We ran PBE on RbH$_{8}$InN$_{4}$ [P4/n, tetragonal] ((001) in-plane biaxial strain of -0.75%) and found that its computed smallest direct gap is 2.800 eV. We ran PBEsol0 on Hg$_{5}$STe$_{4}$ [R3m, rhombohedral] and found that its computed band gap is 0.55 eV. We ran HSE06 on a sheet of CdCl2 and found that its computed band gap is 5.29 eV. We ran r2SCAN on Pt$_{6}$Ge$_{2}$Si [P$\bar{6}$2m, hexagonal] (uniaxial strain ε = +1% along [1$\bar{1}$00]) and found that its density of states within about 0.2 eV of the Fermi level is 0.192 states/eV per atom. We ran PBEsol on AgCo$_{4}$Rh [P$\bar{6}$, hexagonal] ((10$\bar{1}$0) in-plane biaxial strain of +1.5%) and found that its density of states within about 0.2 eV of the Fermi level is 0.880 states/eV per atom, its spin polarisation near the Fermi level is -67.77 % and its largest spin moment on one atom is 1.860 μB. We ran WC on Ni$_{2}$Pd [Immm, orthorhombic] (uniaxial strain ε = -0.75% along [001]) and found that its density of states within about 0.2 eV of the Fermi level is 1.698 states/eV per atom, its mean Fermi velocity is 2.353 10⁵ m/s, its spin polarisation near the Fermi level is -82.48 % and its largest spin moment on one atom is 0.770 μB. When antiperovskite GaCo$_{3}$N is calculated with PBEsol, the volume is 10.1 Å³/atom. We ran r2SCAN+rVV10 on HfZrSiGe [Pmm2, orthorhombic] (with the lattice vectors of ZrTiSiGe) and found that its density of states within about 0.2 eV of the Fermi level is 0.349 states/eV per atom. We ran r2SCAN on SnCuAuAg [P3m1, trigonal] ((0001) in-plane biaxial strain of -2%) and found that its density of states within about 0.2 eV of the Fermi level is 0.394 states/eV per atom, its mean Fermi velocity is 9.380 10⁵ m/s and its mean in-plane stress, positive in tension is -2.244 GPa. When HgCd$_{4}$S$_{5}$ [Imm2, orthorhombic] ((001) in-plane biaxial strain of +2%) is calculated with PET-MAD-S 1.6+D3(BJ) (machine-learned potential), the lowest optical phonon at the zone centre (negative if imaginary) is 26.12 cm⁻¹. We ran LDA on MnFe2Pt4Ni5 [Pmm2] (-2% biaxial strain in the (100) plane) and found that its density of states within about 0.4 eV of the Fermi level is 1.036 states/eV per atom, its spin polarisation near the Fermi level is -23.12 %, its largest spin moment on one atom is 2.990 μB, its energy relative to the unstrained cell is 9.463 meV/atom and its mean in-plane stress, positive in tension is -6.616 GPa. We ran LDA on epsilon-Ag3Sn [Pmmn] (+1.6% uniaxial strain along [001]) and found that its volume is 17.6 Å³/atom. In the lab, unstrained Ag3Sn (Pmmn) shows a volume of 18.49 Å³/atom (diffraction). We ran PBEsol on NiAs-type AlAs and found that its density is 4.679 g/cm³, its mean distance to the nearest neighbour is 2.625 Å, its lattice constant a is 3.739 Å, its lattice constant c is 5.975 Å and its shortest distance from Al to another atom is 2.625 Å. Measurements on AlAs (phase not stated) find a density of 3760 kg/m³ (4 K). When VTi$_{3}$C$_{2}$N$_{2}$ [Cm, monoclinic] is calculated with GFN1-xTB (tight binding), the volume is 8.9 Å³/atom. We ran PBE0@PBE on anatase-type ZrO$_{2}$ [I4$_{1}$/amd, tetragonal] and found that its computed smallest direct gap is 6.854 eV. In the lab, ZrO2 (monoclinic, P21/c) shows a smallest direct gap of 5.3 eV (electron energy loss spectroscopy). We ran PBEsol on Ni$_{9}$LaMg$_{2}$ [R$\bar{3}$m, rhombohedral] ((0001) in-plane biaxial strain of +0.5%) (remark: doubtful) and found that its magnetic moment is 0.17 μB/atom.